| compound | symmetry | case | method | result | observed |
|---|---|---|---|---|---|
| BaPd2Bi2 | P4/mmm, tetragonal | - | GGA-PBEsol | calculated density 9.575 g/cm3; mean distance to the closest neighbouring atom 2.942 angstrom; a 4.575 angstrom; c 6.364 angstrom; mean distance between the bismuth site and the 6 closest atoms 2.910 angstrom | - |
| HgBe3S4 | Cm | - | GGA-PBE | calculated density 4.278 g/cm3; mean distance to the closest neighbouring atom 2.166 angstrom; a 13.55 angstrom; lattice parameter b 3.582 angstrom; c 6.362 angstrom; conventional unit cell angle β 116.5 ° | - |
| PbTiO3 | I4/mcm, tetragonal | - | GGA-PBE | calculated density 8.064 g/cm3; mean distance to the closest neighbouring atom 2.131 angstrom; a 5.604 angstrom; c 7.950 angstrom; mean distance between the lead site and the 12 closest atoms 2.806 angstrom | PbTiO3 (P4mm): density 7.9 g/cm³ (single crystal) |
| Cu2SnS3 | Cm | Cm order | r²SCAN | calculated density 4.713 g/cm3; mean distance to the closest neighbouring atom 2.305 angstrom; a 6.667 angstrom; lattice parameter b 11.54 angstrom; c 6.642 angstrom; conventional unit cell angle β 109.4 ° | Cu2SnS3 (cubic, F-43m): density 4.69 g/cm³ (X-ray density) |
| rock-salt HfC | - | ε_[001] = -2%, uniaxial | GGA-PBE | calculated density 12.69 g/cm3; mean distance to the closest neighbouring atom 2.282 angstrom; shortest bond length from C to its first coordination sphere 2.282 angstrom; maximum first-shell bond length around carbon 2.337 angstrom; mean transverse normal strain 0.357 % | unstrained HfC (cubic, Fm-3m): density 12.76 g/cm³ (theoretical density) |
| MoAu7 | Im-3m, cubic | - | GGA-PBE | calculated density 16.94 g/cm3; mean distance to the closest neighbouring atom 2.863 angstrom; a 6.612 angstrom; mean distance between the molybdenum site and the 8 closest atoms 2.863 angstrom | - |
| InAuSb2 | P3m1, trigonal | - | GGA-PBEsol | calculated density 7.463 g/cm3; mean distance to the closest neighbouring atom 2.694 angstrom; a 4.280 angstrom; c 7.789 angstrom; mean distance between the gold site and the 4 closest atoms 2.668 angstrom | - |
| MgCu2-type LuAl2 | - | - | r²SCAN | calculated density 6.645 g/cm3; mean distance to the closest neighbouring atom 2.881 angstrom; a 7.706 angstrom; mean distance between the lutetium site and the 16 closest atoms 3.230 angstrom | density 6.552 g/cm³ (X-ray density), a = 7.742 Å (powder XRD) |
| galena (PbS) | - | - | GGA-PBE | calculated density 7.357 g/cm3; mean distance to the closest neighbouring atom 3.000 angstrom; a 6.000 angstrom; mean distance between the lead site and the 6 closest atoms 3.000 angstrom | density 7.6 g/cm³ (galena), a = 5.93 Å (powder X-ray diffraction) |
| InPO3 | R3m | - | rev-vdW-DF2 | calculated density 5.398 g/cm3; mean distance to the closest neighbouring atom 1.685 angstrom; a 5.511 angstrom; c 6.799 angstrom | - |
| MgTiN2 | P63/mmc, hexagonal | - | GGA-PBEsol | calculated density 4.289 g/cm3; mean distance to the closest neighbouring atom 2.115 angstrom; a 2.952 angstrom; c 10.28 angstrom; mean distance between the magnesium site and the 6 closest atoms 2.174 angstrom | - |
| InAlS3 | R32, rhombohedral | - | GGA-PBEsol | calculated density 4.062 g/cm3; mean distance to the closest neighbouring atom 2.447 angstrom; a 6.317 angstrom; c 16.89 angstrom; average S-site bond length (first coordination sphere) 2.466 angstrom | - |
| Sr2ZrFeO6 | Fm-3m, cubic | - | r²SCAN | calculated density 5.674 g/cm3 | - |
| GaB3N2P2 | Cm | - | r²SCAN+D3(BJ) | calculated density 3.275 g/cm3; mean distance to the closest neighbouring atom 1.630 angstrom; a 15.89 angstrom; lattice parameter b 2.511 angstrom; c 5.143 angstrom; conventional unit cell angle β 108.2 ° | - |
| CuInSe2 | Pmn21 | - | GGA-PBE | calculated density 5.458 g/cm3; mean distance to the closest neighbouring atom 2.489 angstrom | CuInSe2 (chalcopyrite, I-42d): density 5.77 g/cm³ |
| WAlN2 | P3m1, trigonal | - | GGA-PBE | calculated density 10.16 g/cm3; mean distance to the closest neighbouring atom 2.069 angstrom; a 5.787 angstrom; c 5.385 angstrom; mean distance between the aluminum site and the 6 closest atoms 2.111 angstrom | - |
| CdMg4S5 | P3m1, trigonal | - | GGA-PBEsol | calculated density 2.674 g/cm3; mean distance to the closest neighbouring atom 2.455 angstrom; a 4.047 angstrom; c 32.40 angstrom; mean distance between the magnesium site and the 4 closest atoms 2.451 angstrom | - |
| SnSi7 | P-43m, cubic | +1% equibiaxial strain in (001) | GGA-PBE | calculated density 2.920 g/cm3; mean distance to the closest neighbouring atom 2.424 angstrom; shortest bond length from Sn to its first coordination sphere 2.556 angstrom; maximum first-shell bond length around tin 2.556 angstrom; lattice strain Δd/d0 of the (001) planes -0.771 % | - |
| Na2Ba3Sr3 | R3m, rhombohedral | - | GGA-PBE | calculated density 2.691 g/cm3; mean distance to the closest neighbouring atom 4.132 angstrom; a 6.799 angstrom; c 33.33 angstrom; mean distance between the sodium site and the 8 closest atoms 4.164 angstrom | - |
| GaSBr | Pmmn | - | rVV10 | calculated density 4.257 g/cm3; mean distance to the closest neighbouring atom 2.487 angstrom; a 3.601 angstrom; lattice parameter b 5.187 angstrom; c 7.591 angstrom; mean distance between the gallium site and the 6 closest atoms 2.544 angstrom | - |
| Ni4GeSi3 | Pm, monoclinic | - | GGA-PBE | calculated density 6.451 g/cm3; mean distance to the closest neighbouring atom 2.305 angstrom; a 5.266 angstrom; lattice parameter b 3.366 angstrom; c 5.688 angstrom; conventional unit cell angle β 90.11 ° | - |
| ScGa3O6 | Cm, monoclinic | - | GGA-PBE | calculated density 5.011 g/cm3; mean distance to the closest neighbouring atom 1.900 angstrom; a 12.73 angstrom; lattice parameter b 3.145 angstrom; c 5.953 angstrom; conventional unit cell angle β 103.2 ° | - |
| Hf4In2BO | P-3m1, trigonal | - | GGA-PBEsol | calculated density 11.48 g/cm3; mean distance to the closest neighbouring atom 2.474 angstrom; a 3.354 angstrom; c 14.41 angstrom; mean distance between the hafnium site and the 3 closest atoms 2.284 angstrom | - |
| AgCrS2 | R3m, rhombohedral | AFM, alternating (10-11) planes | GGA-PBEsol | calculated density 5.447 g/cm3; mean distance to the closest neighbouring atom 2.367 angstrom | - |
| NbCrCN | P3m1, trigonal | - | GGA-PBEsol | calculated density 7.441 g/cm3; mean distance to the closest neighbouring atom 2.085 angstrom; a 2.836 angstrom; c 5.476 angstrom; mean distance between the chromium site and the 6 closest atoms 2.054 angstrom | - |
| Ti6C5 | C2/m, monoclinic | - | r²SCAN | calculated density 4.705 g/cm3; mean distance to the closest neighbouring atom 2.086 angstrom; a 5.323 angstrom; lattice parameter b 9.191 angstrom; c 5.318 angstrom; conventional unit cell angle β 109.6 ° | - |
| Mn2RhCoGe2 | P-6m2 | - | GGA-PBEsol | calculated density 9.109 g/cm3; mean distance to the closest neighbouring atom 2.419 angstrom; a 4.132 angstrom; c 5.140 angstrom; mean distance between the rhodium site and the 11 closest atoms 2.607 angstrom | - |
| K4BeAs2 | R-3m, rhombohedral | - | GGA-PBEsol | calculated density 2.228 g/cm3; mean distance to the closest neighbouring atom 2.800 angstrom; a 5.623 angstrom; c 25.74 angstrom; mean distance between the beryllium site and the 2 closest atoms 2.077 angstrom | a = 5.681, c = 25.8 Å (diffraction) |
| MoAl2 | I4/mmm, tetragonal | - | GGA-PBEsol | calculated density 5.495 g/cm3; mean distance to the closest neighbouring atom 2.671 angstrom; a 3.215 angstrom; c 8.766 angstrom; mean distance between the molybdenum site and the 14 closest atoms 2.871 angstrom | - |
| Mg8S4Te3Se | P3m1 | - | GGA-PBE | calculated density 2.972 g/cm3; mean distance to the closest neighbouring atom 2.535 angstrom; a 8.553 angstrom; c 6.918 angstrom; mean distance between the magnesium site and the 4 closest atoms 2.619 angstrom | - |
| Pb8SSe7 | Pmmm | - | rev-vdW-DF2 | calculated density 8.027 g/cm3; mean distance to the closest neighbouring atom 3.055 angstrom; a 4.339 angstrom; lattice parameter b 8.680 angstrom; c 12.32 angstrom; mean distance between the lead site and the 3 closest atoms 3.058 angstrom | - |
| MgZnSSe | R3m | - | GGA-PBE | calculated density 4.449 g/cm3; mean distance to the closest neighbouring atom 2.617 angstrom; a 3.759 angstrom; c 18.37 angstrom; mean distance between the zinc site and the 6 closest atoms 2.631 angstrom | - |